C6H4O4N2·H2O (P-1): calculated and measured properties

Volume: calculated: r2SCAN+rVV10 9.02 Å³/atom | lab: 9.83 Å³/atom (293 K, diffraction); 10.20 Å³/atom (293 K, diffraction)